Calculated properties

[HSE06+D3] Mg₂H₂O₃ (P3̄m1, no. 164), [112̄0] axis strained uniaxially by -2%: calculated band gap = 5.8 eV
[PET-OMat-S (machine-learned potential)] Cd₂Hg₂ZnTe₅ (R3m, no. 160): elastic constant C44 = 13.13 GPa, Poisson's ratio (Hill average) = 0.311, longitudinal speed of sound in a polycrystal = 2.937 km/s, transverse speed of sound in a polycrystal = 1.537 km/s, elastic Debye temperature = 156.2 K
[DFT (PBEsol)] CsRb5Au2Br4 (C2/m), -1.5% biaxial strain in the (001) plane, other dimensions held: lowest optical phonon at the zone centre (negative if imaginary) = 32.04 cm⁻¹, mean electronic relative permittivity = 3.049, long-wavelength refractive index (mean over directions) = 1.746
[PBEsol+DMFT] VCu₃ (I4/mmm, no. 139): largest lasting moment of a d shell in the paramagnet = 1.424 μB, largest instantaneous moment of a d shell = 2.482 μB, mass enhancement of the quasiparticles = 2.201
[HSE06 hybrid DFT] Mg₄ZnSn (P4/mmm, no. 123): energy of formation = -0.1 eV per atom
[DFT-LDA] MgNiSi (P4/nmm, no. 129) (remark: without LO-TO splitting): top optical phonon = 363 cm⁻¹
[AM05] SrCaZnGa (Amm2, no. 38): calculated band gap = 0.0 eV
[DFT (PBEsol)] MgBeSe₂ (Cm, no. 8): shear modulus (Hill average) = 26.23 GPa, Young's modulus (Hill average) = 68.84 GPa, Poisson's ratio (Hill average) = 0.312, longitudinal speed of sound in a polycrystal = 5.054 km/s, transverse speed of sound in a polycrystal = 2.642 km/s
[DFT (PBEsol)] SrIn5 (P6/mmm): lattice constant a = 5.172 Å, lattice constant c = 6.911 Å, density = 6.864 g/cm³, mean distance to the nearest neighbour = 3.129 Å
[HSE06 hybrid DFT] ScRh₂Ni (P4/mmm, no. 123): energy of formation = -0.6 eV per atom
[DFT (PBEsol)] HfGe2 (Cmcm): volume = 17 Å³ per atom [lab value: volume 18.03 Å³/atom (diffraction)]
[HSE06 hybrid DFT] ordered Sr₀.₅Ca₀.₅S (R3̄m, no. 166): calculated smallest direct gap = 4.123 eV